DFT results

Pb4 S2 Se1 Te1 [P4mm, no. 99], +4.5% [100] uniaxial strain by DFT-r2SCAN => volume 30.4 A^3/atom
hexagonal diamond Si [P63/mmc], +1% biaxial strain in the (11-20) plane by SCC-DFTB (tight binding) => volume 20.7 A^3/atom; vs measured: unstrained Si (Fd-3m): volume 20.02 Å³/atom (298 K, diffraction)
In3 Sb1 Se2 [Fmmm, no. 69] by DFT-r2SCAN => volume 26.2 A^3/atom
Al1 N4 Sc2 Y1 [P4mm, no. 99] by DFT-PBEsol => volume 11.5 A^3/atom
ordered In0.5Ga0.5S [P2_1/m, no. 11] by MACE-MPA-0 (machine-learned potential) => volume 30.7 A^3/atom
Al1 Au1 Se2 [Pccm, no. 49] by r2SCAN+D3(BJ) => volume 25.4 A^3/atom
Ag1 Al4 La1 Mg1 [P4/mmm, no. 123] by DFT-PBEsol => volume 20.8 A^3/atom
Cr3 Mo1 Nb2 [R-3m, no. 166], ε_biax = -0.5% in the (0001) plane by PET-OMat-S (machine-learned potential) => volume 14.8 A^3/atom
Hf1 Te1 [P-6m2, no. 187], at 2 GPa by HSE12s => volume 22.8 A^3/atom
ordered W0.5Mo0.5Pt [Pmmm, no. 47] by DFT-PBEsol => volume 15.0 A^3/atom
B1 Bi5 Ga3 In1 [R3m, no. 160] by BLYP => volume 35.0 A^3/atom
fluorite-type cobalt disilicide [Fm-3m, no. 225], ε_biax = +1% in the (001) plane by DFT-PBEsol => volume 12.6 A^3/atom; vs measured: unstrained CoSi2 (Fm-3m): volume 12.87 Å³/atom (diffraction)
Al1 O4 W1 [Cmmm, no. 65], ε_biax = -1% in the (001) plane by PET-OMAD-S (machine-learned potential) => volume 9.8 A^3/atom; vs measured: unstrained Al1 O4 W1 (C2/m): volume 9.78 Å³/atom (diffraction)
Cu1 Ga2 La1 Zn1 [I-4m2, no. 119] by DFT-PBEsol => volume 18.4 A^3/atom
In2GaN2As [P3m1] by vdW-DF-C09 => volume 18.1 A^3/atom
CsK4CuO2S [P4/mmm] by MACE-MPA-0 (machine-learned potential) => volume 29.0 A^3/atom